DFT results

orthorhombic ordered In0.25Ga0.25Al0.5P [Amm2], under biaxial strain of +1% in the (001) plane | DFT-r2SCAN | volume: 21.9 Å3/atom
cubic Mg3NSb [Pm-3m], pressurized to 2 GPa | PBEsol+D3(BJ) | volume: 15.3 Å3/atom
monoclinic Fr2Na3Br2Cl3 [Cm] | OFR2 | volume: 31.4 Å3/atom
trigonal ScHf3C2S2 [P3m1] | DFT-HSE06 | volume: 14.9 Å3/atom
SOI2 [P21/m] | SevenNet-l3i5+D3(BJ) (machine-learned potential) | volume: 29.3 Å3/atom
tetragonal EuCuGe3 [I4mm] | DFT-r2SCAN | volume: 19.3 Å3/atom
tetragonal FeMn4Ge3 [P4/mmm] | DFT-PBEsol | volume: 11.9 Å3/atom
Zr2Ta3Nb3O12 [P1] | MS1 | volume: 14.1 Å3/atom
tetragonal BaNiSnGe2 [I4mm] | DFT-HSE06 | volume: 21.9 Å3/atom
trigonal Sn2GeSe3 [P3m1], under biaxial strain of +1.6% in the (11-20) plane | DFT-r2SCAN | volume: 27.1 Å3/atom
3C-AlN, +4.5% [001] uniaxial strain | MEAM (force field) | volume: 10.5 Å3/atom; vs expt.: unstrained AlN (P63mc): volume 10.43 Å³/atom (diffraction)
monoclinic PtSSe [C2/m] | rVV10 | volume: 22.1 Å3/atom